Simulation summary

compound & symmetry & system & measured & functional & volume [A^3/atom] \\
\hline
trigonal Zn$_2$STe & P3m1 & biaxially strained by -2.4% in the (11-20) plane & - & HSE06 & 24 \\
tetragonal MnFe$_2$Ni intermetallic & I4/mmm & biaxially strained by +1% in the (001) plane & - & PET-OMat-S (machine-learned potential) & 11 \\
triclinic InGaSeTe & P1 & - & - & r2SCAN+D3(BJ) & 29 \\
cubic BaSrPb intermetallic & F-43m & - & - & MS-PBEl & 49 \\
orthorhombic Ta$_4$CuAg$_2$ intermetallic & Cmmm & - & - & HSE06 & 17 \\
CaMgSe2 & Cmcm & - & - & HSE06 & 26 \\
tetragonal cadmium tin antimonide Cd$_4$SnSb & P4/mmm & - & - & PBEsol & 27 \\
ZrMoC & P31m & - & - & r²SCAN & 14 \\
CsCl-type RhIn & - & - & volume 16.32 Å³/atom (diffraction) & PBEsol & 16 \\
hcp aluminum & P6$_3$/mmc & +1.6% [0001] uniaxial strain & unstrained Al (Fm-3m): volume 16.41 Å³/atom (diffraction) & LDA & 16 \\
hexagonal TiAl$_2$ intermetallic & P6$_2$22 & - & TiAl2 (Cmmm): volume 16.09 Å³/atom (diffraction) & HISS & 17 \\
orthorhombic GaO (gallium monoxide) & Imm2 & -1% [010] uniaxial strain & - & r²SCAN & 15 \\